Simulation summary

At the r2SCAN meta-GGA level, LiScSe2 (#141) (remark: without LO-TO splitting) shows a highest zone-center phonon of 246 cm⁻¹.
According to r2SCAN meta-GGA, NaLiRa2F6 (P4/mmm) (remark: without LO-TO splitting) has a highest zone-center phonon of 511 cm⁻¹.
At the r²SCAN+rVV10 level, NaCuO (#139) (remark: without LO-TO splitting) shows a highest zone-center phonon of 612 cm⁻¹.
According to DFT (PBEsol), GeSb2O5 (#15) (remark: without LO-TO splitting) has a highest zone-center phonon of 832 cm⁻¹.
According to r2SCAN meta-GGA, RbTaB2O6 (#8) (remark: without LO-TO splitting) has a highest zone-center phonon of 1379 cm⁻¹.
According to r2SCAN meta-GGA, wurtzite LiBr (remark: without LO-TO splitting) has a highest zone-center phonon of 339 cm⁻¹. As measured, LiBr (Fm-3m) has a highest zone-centre phonon of 171 cm⁻¹ (film, 295 K, far-infrared transmission minimum).
At the r²SCAN+rVV10 level, ScMoO4 (#2) (remark: without LO-TO splitting) shows a highest zone-center phonon of 835 cm⁻¹.
At the r2SCAN meta-GGA level, CsLiHfTe3 (#63) (remark: without LO-TO splitting) shows a highest zone-center phonon of 386 cm⁻¹.
According to HSE06+D3, 3R-MoS2 (R3m) (remark: without LO-TO splitting) has a highest zone-center phonon of 500 cm⁻¹. In the lab, MoS2 (P63/mmc) shows a highest zone-centre phonon of 470 cm⁻¹ (300 K, infrared reflectivity).
At the r2SCAN meta-GGA level, K2Te3 (#62) (remark: without LO-TO splitting) shows a highest zone-center phonon of 158 cm⁻¹.
According to r²SCAN+D4, Hg2SCN (#2) (remark: without LO-TO splitting) has a highest zone-center phonon of 2124 cm⁻¹.
According to r²SCAN+rVV10, Sr3As14 (P21/c) (remark: without LO-TO splitting) has a highest zone-center phonon of 270 cm⁻¹.